Bi₂CdS₄ [I4̄2d, No. 122]
functional: DFT (PBE)
length of lattice vector a: 9.569 Å
length of lattice vector c: 8.265 Å
crystallographic density Dx: 5.780 g/cc
mean distance to the closest neighbouring atom: 2.633 Å
minimum first-shell distance around Cd: 2.598 Å
maximum distance from Cd to its first-shell neighbors: 2.598 Å

Ag₂Fe₅Na₆O₁₀ [P1, No. 1]
functional: PBE+U
length of lattice vector a: 5.773 Å
b-axis length: 8.309 Å
length of lattice vector c: 8.326 Å

C₂SiTi [P3m1, No. 156]
functional: DFT (PBE)
length of lattice vector a: 3.200 Å
length of lattice vector c: 10.66 Å
crystallographic density Dx: 3.513 g/cc
mean distance to the closest neighbouring atom: 1.947 Å
minimum first-shell distance around C: 1.899 Å
maximum distance from C to its first-shell neighbors: 2.093 Å

GeMoSi₇W₃ [Amm2, No. 38]
functional: r2SCAN meta-GGA
length of lattice vector a: 3.225 Å
b-axis length: 6.457 Å
length of lattice vector c: 15.70 Å
crystallographic density Dx: 9.312 g/cc
mean distance to the closest neighbouring atom: 2.590 Å
minimum first-shell distance around Ge: 2.620 Å

Ru2Cl3Br3 [Pm]
functional: PBE+D3(BJ)
length of lattice vector a: 6.296 Å
b-axis length: 5.731 Å
length of lattice vector c: 10.86 Å
crystallographic density Dx: 4.647 g/cc
mean distance to the closest neighbouring atom: 2.412 Å
β angle of the conventional unit cell: 91.05 °

CdSeTe₅Zn₅ [P3m1, No. 156], +0.8% (112̄0) biaxial strain
functional: DFT (PBEsol)
length of lattice vector a: 4.292 Å
length of lattice vector c: 21.37 Å
crystallographic density Dx: 5.673 g/cc
mean distance to the closest neighbouring atom: 2.606 Å
minimum first-shell distance around Cd: 2.751 Å
maximum distance from Cd to its first-shell neighbors: 2.797 Å

InGa4As5 [R3m], at 4 GPa
functional: DFT (PBEsol)
length of lattice vector a: 3.987 Å
length of lattice vector c: 49.01 Å
crystallographic density Dx: 5.673 g/cc
mean distance to the closest neighbouring atom: 2.421 Å
minimum first-shell distance around In: 2.522 Å
maximum distance from In to its first-shell neighbors: 2.577 Å

VSnS4 [P3m1], -2.25% biaxial strain in the (0001) plane
functional: PBE+D3(BJ)
length of lattice vector a: 3.395 Å
length of lattice vector c: 11.56 Å
crystallographic density Dx: 4.287 g/cc
mean distance to the closest neighbouring atom: 2.451 Å
minimum first-shell distance around Sn: 2.511 Å
maximum distance from Sn to its first-shell neighbors: 2.512 Å

La₃Ni₄Si₄ [Immm, No. 71], +1% (001) biaxial strain
functional: DFT (PBEsol)
length of lattice vector a: 4.112 Å
b-axis length: 4.186 Å
length of lattice vector c: 23.15 Å
crystallographic density Dx: 6.364 g/cc
mean distance to the closest neighbouring atom: 2.545 Å
minimum first-shell distance around Ni: 2.335 Å
expt.: La3Ni4Si4 (Immm): a = 4.13, b = 4.176, c = 23.578 Å (X-ray diffraction, on the paper's own axes)

spinel Co₂NiS₄
functional: DFT (PBEsol)
length of lattice vector a: 9.193 Å
crystallographic density Dx: 5.211 g/cc
mean distance to the closest neighbouring atom: 2.159 Å
expt.: a = 9.384 Å (spinel)

S₃Sr₂Zn [Pnma, No. 62], -2.4% (001) biaxial strain
functional: DFT (PBE)
length of lattice vector a: 8.331 Å
b-axis length: 3.996 Å
length of lattice vector c: 16.86 Å
crystallographic density Dx: 3.986 g/cc
mean distance to the closest neighbouring atom: 2.556 Å
minimum first-shell distance around S: 2.339 Å
expt.: S3Sr2Zn (Pnma): a = 8.458, b = 4.069, c = 16.401 Å (powder, on the paper's own axes)

ordered InSe₀.₇₅S₀.₂₅ [P3m1, No. 156], +2.4% (0001) biaxial strain
functional: PBE+D3(BJ)
length of lattice vector a: 4.095 Å
length of lattice vector c: 16.12 Å
crystallographic density Dx: 5.165 g/cc
mean distance to the closest neighbouring atom: 2.652 Å
minimum first-shell distance around Se: 2.672 Å
maximum distance from Se to its first-shell neighbors: 2.675 Å

Br₃Cl₃Cs₂Pb₂ [Pmmm, No. 47], +1.6% [010] uniaxial strain
functional: DFT (PBEsol)
length of lattice vector a: 5.579 Å
b-axis length: 5.989 Å
length of lattice vector c: 11.49 Å
crystallographic density Dx: 4.439 g/cc
mean distance to the closest neighbouring atom: 3.089 Å
minimum first-shell distance around Cl: 2.786 Å

CrO₆TiTl₄ [C2/c, No. 15]
functional: PBE+U
length of lattice vector a: 5.485 Å
b-axis length: 9.661 Å
length of lattice vector c: 14.60 Å
β angle of the conventional unit cell: 93.20 °

CuAu-ordered In₀.₅Ga₀.₅Sb, -4.5% (110) biaxial strain
functional: DFT (PBE)
length of lattice vector a: 4.539 Å
length of lattice vector c: 6.154 Å
crystallographic density Dx: 5.629 g/cc
mean distance to the closest neighbouring atom: 2.713 Å
minimum first-shell distance around In: 2.804 Å
maximum distance from In to its first-shell neighbors: 2.804 Å

wurtzite AlSb
functional: DFT (PBE)
length of lattice vector a: 4.394 Å
length of lattice vector c: 7.233 Å
crystallographic density Dx: 4.084 g/cc
mean distance to the closest neighbouring atom: 2.695 Å
minimum first-shell distance around Sb: 2.695 Å
maximum distance from Sb to its first-shell neighbors: 2.706 Å
expt.: AlSb (F-43m): density 4.3 g/cm³

CuAl [P-6m2], -0.75% uniaxial strain along [0001]
functional: DFT (PBE)
length of lattice vector a: 2.801 Å
length of lattice vector c: 4.038 Å
crystallographic density Dx: 5.481 g/cc
mean distance to the closest neighbouring atom: 2.587 Å
minimum first-shell distance around Al: 2.587 Å
maximum distance from Al to its first-shell neighbors: 2.801 Å
expt.: unstrained CuAl (η, C2/m): density 5.31 g/cm³

K4MnPtF12 [R-3m]
functional: DFT (PBE)
length of lattice vector a: 5.962 Å
length of lattice vector c: 29.23 Å
crystallographic density Dx: 3.512 g/cc
mean distance to the closest neighbouring atom: 2.135 Å

Bi2RuFeO6 [R3]
functional: DFT (PBEsol)
length of lattice vector a: 5.618 Å
length of lattice vector c: 13.29 Å
crystallographic density Dx: 9.200 g/cc
mean distance to the closest neighbouring atom: 2.069 Å
minimum first-shell distance around Bi: 2.342 Å
maximum distance from Bi to its first-shell neighbors: 2.421 Å

MoS₂Se₂Ta [P6̄m2, No. 187], -2% (0001) biaxial strain
functional: PBE+D3(BJ)
length of lattice vector a: 3.220 Å
length of lattice vector c: 12.43 Å
crystallographic density Dx: 7.425 g/cc
mean distance to the closest neighbouring atom: 2.487 Å
minimum first-shell distance around Se: 2.559 Å
maximum distance from Se to its first-shell neighbors: 2.559 Å

CuInTe₂ [C2/m, No. 12], +0.5% (100) biaxial strain
functional: DFT (PBE)
length of lattice vector a: 7.120 Å
b-axis length: 4.170 Å
length of lattice vector c: 7.239 Å
crystallographic density Dx: 7.099 g/cc
mean distance to the closest neighbouring atom: 2.845 Å
minimum first-shell distance around In: 3.071 Å
expt.: unstrained CuInTe2 (chalcopyrite, I-42d): density 6.1 g/cm³

CuNaSe [P4/nmm, No. 129], +1.2% [110] uniaxial strain
functional: DFT (PBEsol)
length of lattice vector a: 4.033 Å
length of lattice vector c: 6.783 Å
crystallographic density Dx: 4.984 g/cc
mean distance to the closest neighbouring atom: 2.652 Å
minimum first-shell distance around Se: 2.510 Å
maximum distance from Se to its first-shell neighbors: 2.510 Å
expt.: unstrained CuNaSe (P4/nmm): a = 4.1, c = 6.82 Å (diffraction)

Pb2HfTiO6 [P4mm], +3% biaxial strain in the (001) plane
functional: DFT-LDA
length of lattice vector a: 5.754 Å
length of lattice vector c: 4.039 Å
crystallographic density Dx: 9.148 g/cc
mean distance to the closest neighbouring atom: 2.053 Å
minimum first-shell distance around O: 1.765 Å
maximum distance from O to its first-shell neighbors: 2.100 Å

Cu₃O₄V [I4̄2m, No. 121]
functional: DFT (PBE)
length of lattice vector a: 4.591 Å
length of lattice vector c: 9.052 Å
crystallographic density Dx: 5.319 g/cc
mean distance to the closest neighbouring atom: 1.881 Å
minimum first-shell distance around V: 1.777 Å
maximum distance from V to its first-shell neighbors: 1.777 Å